DFT results

Ti5Pd3(1 1 0) surface (P4/mmm, no. 123), 10.2 Å thick film / HSE06 (remark: doubtful: it includes the strain energy of another functional's geometry) / surface formation energy: 1.98 J/m^2
Ta2Ir2AlSb (Fdd2, no. 43), neutral native Sb interstitial, 24-atom cell, chemical potentials of the pure elements / HSE06 (remark: doubtful: it includes the strain energy of another functional's geometry) / E_form: 3.56 eV
Bi3Sb3S2Te7 (P1, no. 1), freestanding sheet, 2-layer-thick film / mTASK (remark: doubtful) / VBM depth below vacuum: 4.68 eV
PdBiSe (P213), neutral H interstitial, 24-atom cell / HISS / N(E) within ~0.4 eV of EF: 0.287 states/eV per atom
Co4GaSe8(0 0 1) surface (F-43m, no. 216), 15.0 Å thick film / PBEsol / workfunction: 5.00 eV
Au5CuBi4 (I4, no. 79) / MACE-MPA-0 (machine-learned potential) / minimum optical phonon frequency ω_min at the Γ point (imaginary modes negative): 32.30 cm-1
InGaB4As6 (Cm, no. 8) / r2SCAN / formation energy per atom: -0.03 eV/atom
CrN (I4/m) / PBEsol / mean atomic volume: 10.8 Å³ per atom [observed: CrN (Fm-3m): volume = 8.92 Å³/atom (diffraction)]